DFT results

Q: What does GGA-PBEsol give for tetragonal Zn2CuTa (space group P4mm, no. 99)?
A: The lowest optical phonon at the zone centre (negative if imaginary) is 111.5 cm⁻¹, the resistivity from phonons at 300 K (in the basal plane) is 9.802 μΩ cm, the resistivity from phonons at 300 K (along c) is 17.20 μΩ cm, the electron-phonon coupling constant λ is 0.360 and the electrons' mean free path at 300 K is 10.04 nm.

Q: What does HISS give for orthorhombic TiHf2N3 (space group Immm, no. 71)?
A: The density of states within about 0.2 eV of the Fermi level is 0.301 states/eV per atom.

Q: What does RPA@r²SCAN give for tetragonal PtTi2 (space group I4/mmm, no. 139)?
A: The formation energy is -0.72 eV per atom.

Task: estimate the HSE result for cubic PdV3N (space group Pm-3m, no. 221).
Answer: Poisson's ratio (Hill average) 0.419, longitudinal speed of sound in a polycrystal 6.428 km/s, transverse speed of sound in a polycrystal 2.396 km/s and elastic Debye temperature 356.1 K

Q: What does PET-OMat-S (machine-learned potential) give for tetragonal CuPt2Y (space group P4/mmm, no. 123)?
A: The lowest optical phonon at the zone centre (negative if imaginary) is 103.0 cm⁻¹.

Task: estimate the MACE-MPA-0 (machine-learned potential) result for tetragonal HfV3CN3 (space group I4mm, no. 107).
Answer: formation energy -1.02 eV per atom

Q: What does RPA@r²SCAN give for hexagonal TiMoWC3 (space group P-6, no. 174)?
A: The formation energy is -0.11 eV per atom.

Q: What does HSE give for tetragonal CuRh5 (space group P4/mmm, no. 123) (at 16 gigapascals)?
A: The density of states within about 0.2 eV of the Fermi level is 0.842 states/eV per atom.

Q: What does r²SCAN+SOC give for tetragonal RuAl (ruthenium monoaluminide) (space group P4/mmm, no. 123)?
A: The volume is 13.3 Å³ per atom.
In experiments on RuAl (Pm-3m), the volume is 13.39 Å³/atom (diffraction).

Task: estimate the r²SCAN result for triclinic SrAs2Se3S (space group P1, no. 1).
Answer: volume 29.0 Å³ per atom

Task: estimate the optB88-vdW result for MgCu2SnSe4 (space group I-4).
Answer: theoretical band gap 0.00 eV

Q: What does rMS-RPBEl give for monoclinic Pb5Te3SSe (space group Cm, no. 8)?
A: The theoretical band gap is 0.87 eV.